First-principles data

Formula; Symmetry; System; Theory; Remark; Result; measured
Ti5Ni6Al; Immm, orthorhombic; -; MACE-MPA-0 (machine-learned potential); -; E_form -0.42 eV per atom; -
Ga5N2P2Sb; R3m, rhombohedral; -; hybrid DFT (HSE06); doubtful: it includes the strain energy of another functional's geometry; E_form -0.10 eV per atom; -
Ge3Si6C5; R3m, rhombohedral; -; v2-sregTM; -; electronic DOS in a window of about ±0.4 eV centered on the Fermi energy 0.254 states/eV per atom; -
LiRhSe2; R-3m, rhombohedral; -; DFT (LDA); doubtful; average electron effective mass 0.31 m_e; -
Ag2S3; Fdd2, orthorhombic; -; MACE-MPA-0 (machine-learned potential); -; mean atomic volume 24.9 Å³/atom; -
modified-fluorite ruthenium(IV) oxide; -; -; SCAN+rVV10; -; electronic DOS in a window of about ±0.4 eV centered on the Fermi energy 0.498 states/eV per atom; -
Pd5Ag; C2/m, monoclinic; (001)-plane biaxial strain: -1%; PET-OMat-S (machine-learned potential); -; mean atomic volume 15.5 Å³/atom; -
TaTi2Si3C6; P3m1, trigonal; -; DFT-PBEsol; -; electronic DOS in a window of about ±0.4 eV centered on the Fermi energy 0.247 states/eV per atom; -
Sr2MgTe3; P-3m1; P3m1 order with 17% unlike pairs; DFT (r2SCAN); -; energy per atom referenced to the P-3m1-ordered phase with 33% unlike pairs 5.003 meV per atom; -
Ti2PtNiSi2; R3m, rhombohedral; uniaxial strain ε = +1.2% along [11-20]; hybrid DFT (HSE06); -; theoretical band gap 1.30 eV; -
bismuth nickelate; R3c, rhombohedral; -; GAM; -; theoretical band gap 0.00 eV; BiNiO3 (triclinic distorted perovskite, P-1): band gap 1.1 eV (powder, soft X-ray emission and absorption)
Rb4AgI5; Immm; -; DFT-PBEsol; -; E_form -1.32 eV per atom; -
Cu3BrI2; Imm2, orthorhombic; -; DFT-PBEsol; -; mean atomic volume 24.8 Å³/atom; -
ordered PbMg0.5Zn0.5Te2; Pm, monoclinic; -; MS2; -; direction-averaged hole mass m_h (harmonic mean) 0.495 m_e; -
Mn2Fe5Ga; I4/mmm, tetragonal; -; DFT-PBEsol; without LO-TO splitting; maximum zone-center phonon frequency (no LO-TO splitting) 302 cm⁻¹; -
TiMo15; Pm-3m; -; EAM (force field); -; bulk elastic modulus 249 GPa; -